Computed values

crystal	space group	system	experimental value	theory	remark	result
AuSc2	No. 62	-	-	r2SCAN, harmonic	-	RMS displacement of Au along one axis at 298 K (r2SCAN) 0.091 angstrom
Al2SiTe	I-42d	-	-	an independent-particle absorption spectrum (r2SCAN+rVV10, shifted to HSE06's gap)	-	theoretical energy of the absorption threshold above the fundamental gap 0.95 eV; birefringence at 589 nm 0.009; refractive index n (λ = 589 nm) 3.50
OsCs3O4	No. 62	-	-	Meep, on r2SCAN with the gap of HSE06	-	dense L/S contrast of the mask 99.5 %; best focus (BF) difference between two pitches on the photomask 6.2 nm
(114) Ir2Zr2Ca surface	No. 139	-	-	r2SCAN	-	surface energy γ 1.21 J m⁻²
Cd2SiS4	I-42m	(101) surface	-	r2SCAN+rVV10	-	surface energy γ 0.43 J m⁻²
Sc2TiO5	Cmc21	(110) surface	-	r2SCAN	-	ionization potential 6.41 eV
Ti2LiS4	No. 12	-	-	r2SCAN	-	formation energy -1.60 eV/atom
lithium trivanadate	No. 11	-	volume 11.48 Å³/atom (diffraction)	r2SCAN+rVV10	-	volume per atom 11.0 Å^3/atom
ordered MgSnAs0.5P1.5	No. 5	-	-	Boltzmann equation in r2SCAN+rVV10	-	wave-like tunneling fraction of the lattice thermal conductivity at 300 K from the Boltzmann transport equation with r2SCAN 0.51 %; ratio of maximum to minimum directional lattice thermal conductivity at 300 K from the Boltzmann transport equation with the r2SCAN functional 1.26; lattice contribution to the thermal conductivity along the least conducting axis at 300 K, calculated by solving the BTE with the r²SCAN functional 12.76 W/(m·K); mean ratio of phonon line width to phonon frequency at 300 K (DFT-BTE, r2SCAN) 0.81 %; direction-averaged lattice thermal conductivity κ_L at 300 K from dispersion-corrected r2SCAN 14.25 W/(m·K)
NbMg2N3	No. 15	-	-	HSE06	-	theoretical bandgap energy 2.31 eV
TlDy3S	No. 62	-	-	r2SCAN, with independent particles	-	extinction coefficient k of the film at 365 nm 1.64; refractive index n of the film at 365 nm 2.07
(010) AuSe4S2Br2 surface	No. 2	-	-	r2SCAN+rVV10	-	work function Φ 6.06 eV
Ba3P4	Fdd2	-	-	HSE06	-	theoretical bandgap energy 1.09 eV
Cu3GdBa2O6	No. 123	temperature: 300	-	Boltzmann equation in the hybrid HSE06	without scattering by spins	orientationally averaged κ_ph at T = 300 K from the BTE with HSE06 force constants 3.74 W/(m·K); HSE06 Boltzmann-transport lattice thermal conductivity κ_l along the poorest-conducting direction at 300 K 1.91 W/(m·K); highest-to-lowest directional ratio of lattice thermal conductivity κ_l at 300 K obtained by solving the BTE with HSE06 2.44
AlCdCuTe3	No. 8	-	-	HSE06	-	formation energy -0.52 eV/atom
PtPdTe	No. 129	-	-	r2SCAN+rVV10	-	theoretical bandgap energy 0.00 eV
FeAl	P4/mmm	-	FeAl (Pm-3m): volume 12.32 Å³/atom (diffraction)	r2SCAN	-	volume per atom 12.6 Å^3/atom
MoNa3O4	No. 31	temperature: 300	-	Boltzmann equation in the hybrid HSE06	-	phonon ⟨Γ/ω⟩ at 300 K (HSE06, BTE) 2.90 %; off-diagonal fraction κ_OD/κ_L at 300 K from phonon Boltzmann transport at the HSE06 level 10.97 %
Al3AgAs2Te2	No. 115	start: r²SCAN	-	GW (G0W0 from r2SCAN)	-	theoretical bandgap energy 1.90 eV
(201) AlTb2 surface	No. 62	-	-	r2SCAN	-	surface energy γ 1.23 J m⁻²
rock salt barium telluride	-	temperature: 750	-	Boltzmann equation in r2SCAN	-	mean ratio of phonon line width to phonon frequency at 750 K (DFT-BTE, r2SCAN) 3.93 %
K3GaO3	C2/m	-	-	r2SCAN	-	shear modulus G 18 GPa; Young's modulus (Y) 48 GPa
Ti2Si	No. 140	-	-	r2SCAN, for the best-conducting or the mean polarisation	above a zero of ε1 at 2.39 eV that is too damped to count	lowest plasmon energy for the most conductive or the average polarisation 18.27 eV
barium platinate	No. 221	-	-	r2SCAN	-	magnetic moment 0.00 μB/atom
defect chalcopyrite cadmium indium selenide	-	-	-	r2SCAN, of the electrons alone, at long wavelengths	-	birefringence 0.011; refractive index n 2.591
InGeTe3	R-3	-	-	HSE06	-	theoretical bandgap energy 1.15 eV
InVO8Se2	No. 6	-	-	r2SCAN+rVV10	-	formation energy -1.56 eV/atom
VNbB3	No. 63	-	-	r2SCAN	-	ρ(300 K) for 8 nm × 8 nm wire (r2SCAN, SOC-corrected where applicable) 23.2 micro-ohm cm; r2SCAN Drude scattering time τ of electrons at 300 K, including any SOC correction 12.4 fs; phonon-limited resistivity at 77 K from the Ziman formula (r2SCAN, including any spin-orbit correction) 0.93 micro-ohm cm; r2SCAN plasma energy including any spin-orbit correction 4.84 eV; phonon-limited TCR at 300 K (r2SCAN, including any SOC correction) 0.467 % per K; ρ_max/ρ_min over directions (r2SCAN, SOC-corrected where applicable) 1.53
BiSnLa	No. 63	-	-	PBEsol	-	formation energy -0.78 eV/atom
Ta2Sr5O10	No. 36	-	-	r2SCANh	-	formation energy -3.19 eV/atom
NbInNi2O6	No. 146	-	-	r2SCAN+U	-	theoretical bandgap energy 2.94 eV
(01-12) In2BiTe3 surface	No. 164	-	-	r2SCAN+rVV10	-	work function Φ 4.30 eV